First-principles data

ReSrBa2O6 [C2/m] by r2SCAN -> unit-cell edge length a 10.42 angstrom, cell length b 6.014 angstrom, length of lattice vector c 6.117 angstrom, mass density 6.826 g/cm3, mean distance to the closest neighbouring atom 2.128 angstrom, angle between the a and c axes of the conventional cell 125.1 deg
Cu2RhBa, slab cut parallel to the (11-20) plane, thickness ≈ 8 Å, indices referred to the ordered cell by PBEsol -> unit-cell edge length a 5.845 angstrom, cell length b 7.397 angstrom, mean distance to the closest neighbouring atom 2.571 angstrom, vertical distance between the top and bottom atoms 6.552 angstrom
Cu3Pd, slab cut parallel to the (100) plane, ~7 Å thick by PBEsol -> unit-cell edge length a 3.691 angstrom, cell length b 7.168 angstrom, mean distance to the closest neighbouring atom 2.524 angstrom, vertical distance between the top and bottom atoms 5.574 angstrom
BiCuBaSe3 [P-1], Cd atom occupying a Cu lattice site, substitution level 1/6 by r2SCAN -> unit-cell edge length a 4.353 angstrom, cell length b 8.913 angstrom, length of lattice vector c 9.270 angstrom, average bond length at the dopant site (6 nearest neighbors) 2.804 angstrom, relative change in volume per atom 2.791 %
BaSr3S4 [Cmmm], Te substituting for S (next to 1 Ba and 5 Sr), 1 in 16 by HSE06 -> unit-cell edge length a 8.734 angstrom, cell length b 12.38 angstrom, length of lattice vector c 4.360 angstrom, average bond length at the dopant site (6 nearest neighbors) 3.222 angstrom, relative change in volume per atom 2.112 %
primitive tetragonal Rh4YB4 by r2SCAN -> unit-cell edge length a 5.309 angstrom, length of lattice vector c 7.416 angstrom [lab value: a = 5.31, c = 7.402 Å (single crystal, 293 K, single-crystal X-ray diffraction)]
Na2FeBr4 [Cmmm], Cl substituting for Br (5-fold site), 25% Cl by HSE06 -> unit-cell edge length a 8.328 angstrom, average bond length at the dopant site (5 nearest neighbors) 2.773 angstrom, relative change in volume per atom -4.951 %
Fe2AgS3 [Cmce] by r2SCAN -> unit-cell edge length a 10.77 angstrom, cell length b 6.367 angstrom, length of lattice vector c 12.60 angstrom [lab value: a = 11.639, b = 6.615, c = 12.693 Å (diffraction, on the paper's own axes)]